Zr5S2 (C2/c), (30-1) surface by r²SCAN+rVV10 => surface energy per unit area 1.76 J/m²
IrTe2 (C2/m) by DFT (r2SCAN) => V/N 24.3 Å³ per atom; vs observed: IrTe2 (C2): volume = 23.77 Å³/atom (100 K, diffraction)
Fe5Ga3Ge2 (Cmcm), (113) surface by DFT (r2SCAN) => surface energy per unit area 1.52 J/m²
Mg3Pd4In2 (R-3m, #166) by r²SCAN+rVV10 => V/N 17.7 Å³ per atom
MnZnBi (P21/m) by DFT (r2SCAN) => crystal elongation from the Wulff construction 1.01, Wulff shape flatness 2.11, Wulff area fraction of the main facet family 47 %, ⟨γ⟩_Wulff 0.484 J/m², E_f of a 5 nm nanoparticle 0.105 eV atom⁻¹, sphericity of the Wulff shape 0.81
FeAl31O48 (R3) by PBE0 => calculated band gap 5.03 eV
Zn3Al2S6 (C2, #5) by hybrid DFT (HSE06) => calculated minimum vertical gap between the valence and conduction bands 3.96 eV
BiMn2O6 (P-31m, #162) by r²SCAN+rVV10 => V/N 11.0 Å³ per atom
Ba(C2H2O4)(C2O4)·2H2O (C2/c, #15) by DFT (r2SCAN) => E_form -1.36 eV atom⁻¹
Tb2MgGe2 (P4/mbm, #127), (301) face by DFT (r2SCAN) => vacuum work function 3.59 eV
AgGaAl2 (R-3m, #166) by DFT (r2SCAN) => incompressibility 87 GPa
ZrNiCd (P-62m, #189) by DFT (r2SCAN) => density ρ 8.36 g/cm3, formation energy ΔEcp relative to the most competing phases 124 meV/atom, atomisation energy per atom 4.05 eV atom⁻¹, DOS(EF) 0.69 per eV per atom